Computed values

crystal & space group & system & theory & remark & result & expt. \\
\hline
Zn2PN3 & Cmc2_1 & Sb(P) defect, with 12.5% antimony & HSE06 & - & unit-cell edge length a 9.440 Å; cell parameter along the b axis 5.493 Å; lattice constant c 4.986 Å; average bond length at the dopant site (4 nearest neighbors) 1.947 Å; lattice volume change on a per-atom basis 2.816 % & - \\
corundum-type V2O3 & R-3c & (11-20) surface, 7.2 Å film & PBEsol & doubtful: the cells may be in different spin or electronic states, so their differences needn't come from the stated change & average DOS within approximately ±0.2 eV of the Fermi level 0.524 states/eV per atom; spin polarization near the Fermi level 13.28 %; max. atomic spin moment m_s 0.756 μB & - \\
NdSF & P4/nmm & - & r²SCAN & - & theoretical energy gap 1.31 eV & optical gap 2.6 eV (tetragonal, PbFCl type, diffuse reflectance) \\
CsTlI4 & P2_1/c & - & DSH & - & theoretical electronic gap between occupied and empty levels 3.009 eV & - \\
RhCo2 & P4/nmm & (100) surface plane, 10.3 Å thin film & optPBE-vdW & - & theoretical energy gap 0.00 eV & - \\
Mo2FeB2 (molybdenum iron boride) & P4/mbm & - & HSE06 & - & average DOS within approximately ±0.4 eV of the Fermi level 0.376 states/eV per atom; spin polarization near the Fermi level 20.75 %; max. atomic spin moment m_s 2.847 μB & - \\
NaSO2Br & P2_1/m & - & PBEsol & - & hole eff. mass (directional harmonic avg.) 0.811 m_0; Voigt–Reuss–Hill shear modulus 3.59 GPa; modulus of elasticity (Hill average) 9.81 GPa; VRH Poisson's ratio 0.364; polycrystalline P-wave velocity 2.517 km s⁻¹ & - \\
In4GaAs5 & I-4 & (100) surface, 14.2 Å film & PBEsol+D3 & - & theoretical energy gap 0.76 eV & In0.8Ga0.2As (alloy, zinc blende, F-43m): band gap 0.51 eV (film, 300 K, photoluminescence) \\
Sn3Ge5Se5Te3 & Cm & neutral V(Se) defect (site 1 of 4), vs. pure elements, 32 atoms/cell & LDA & doubtful: it includes the strain energy of another functional's geometry & formation energy 2.10 eV & - \\
CuGa5Te8 & C2 & Se(Te) defect (site 1 of 4), 1 out of 24 & HSE06 & doubtful: it includes the strain energy of another functional's geometry & energy of substitution -0.30 eV & - \\
Y2Sc2In2O & I4/mmm & W(Sc) defect, with 10% tungsten & SG4 & doubtful: the average over energy may be far from the value at the Fermi level itself, and can even change the other way & average DOS within approximately ±0.4 eV of the Fermi level 0.598 states/eV per atom & - \\
Mg2Cd4Hg2AsTe7 & P1 & distant pair & r²SCAN & - & defect–defect interaction energy (negative if attractive) -0.049 eV & - \\
Ba2Ca2SbBiS & I4mm & - & LDA & doubtful & hole eff. mass (directional harmonic avg.) 0.179 m_0 & - \\
In3Ga3P5As & Pm & Ge(Ga) defect (site 1 of 3), 1 out of 6 & HSE06 & doubtful: it includes the strain energy of another functional's geometry & energy of substitution 1.69 eV & - \\
AgIn3P2Se2 & P-4m2 & Si(P) defect, 1 out of 8 & HSE06 & doubtful: it includes the strain energy of another functional's geometry & energy of substitution 1.99 eV & - \\
BaCuCrTe3 & P2_1/m & neutral Te(i) defect, 24-site supercell & r2SCAN+rVV10 & - & M_tot per cell 12 μB; max. atomic spin moment m_s 3.360 μB & - \\